Crystal, Symmetry, System, Method, Remark, Atomic volume [Å3/atom], lab value
Na₂Sb₂TeSe₃, Pm, -, PBEsol, -, 26.7, -
Si₄CGe₃, Pm, +1.2% [001] uniaxial strain, PBE, -, 19.1, -
Ag₃In₄Sn, Pm, -1% [001] uniaxial strain, LDA, -, 21.6, -
LuYAl₂O₆, P4/mmm, P = 8 GPa, MACE-MPA-0 (machine-learned potential), -, 9.6, -
TiMo, Cmmm, P = 8 GPa, PET-OMat-S (machine-learned potential), -, 15.3, -
InAlN₂, P3m1, -1.5% [0001] uniaxial strain, PBEsol, -, 12.8, -
CrMnB₄, Pmmm, -, PBE, not the ground state; doubtful, 7.6, -
α-magnesium sulfate, -, -2.25% [010] uniaxial strain, PET-MAD-S 1.6 (machine-learned potential), -, 10.9, "unstrained MgSO4 (Cmcm): volume 10.96 Å³/atom (4 K, diffraction)"
PdNi₃, Cmmm, -, MACE-MPA-0 (machine-learned potential), -, 12.2, -
WO3, Cmcm, -, MACE-MPA-0 (machine-learned potential), -, 14.5, WO3 (P21/c): volume 13.22 Å³/atom (diffraction)
Rb₃Ge₃Br₂ClI₆, Cm, -, PBEsol, -, 36.8, -
TiTaRuCu, F-43m, P = 2 GPa, PBE, -, 15.0, -
AlTaO4, Cmmm, -1% biaxial strain in the (100) plane, LDA, -, 9.9, unstrained AlTaO4 (C2/m): volume 11.73 Å³/atom (diffraction)
ScTaO4, Cmmm, +0.8% biaxial strain in the (001) plane, PBEsol, -, 12.0, -
Bi₃AsO₇, P-1, -, SevenNet-l3i5 (machine-learned potential), -, 14.6, -
β-germanium nitride, -, -, PET-OMat-S (machine-learned potential), -, 12.7, -